Computed values

Q: What does r²SCAN give for Li$_2$Ni$_2$C [P4/mmm]?
A: The enthalpy of formation is -0.06 eV/atom.

Q: What does DD-r2SCANH with spin-orbit coupling give for Zr$_3$SnO$_8$ [P$\bar{4}$3m]?
A: The calculated band-gap energy is 6.43 eV.

Q: What does r²SCAN give for rubidium calcium niobate [P4/mmm]?
A: The atomic volume is 14.4 Å3/atom.
Experiment gives it a volume of 13.88 Å³/atom (298 K, diffraction).

Q: What does r2SCAN+rVV10 give for Ga$_2$BiAs [I$\bar{4}$2d] (remark: without scattering by electrons)?
A: The lattice contribution to the thermal conductivity along a at 300 K (Boltzmann transport, r2SCAN functional) is 11.40 W m-1 K-1, the lattice thermal conductivity along the b axis at 300 K (BTE, r2SCAN) is 11.40 W m-1 K-1, the κ$_L$,c(300 K) from DFT (r2SCAN) + phonon BTE is 10.40 W m-1 K-1, the average LTC at 300 K excluding isotope scattering, from r2SCAN Boltzmann transport calculations is 11.12 W m-1 K-1 and the lattice contribution to the thermal conductivity at 300 K, maximized over direction (Boltzmann equation, r2SCAN functional) is 11.40 W m-1 K-1.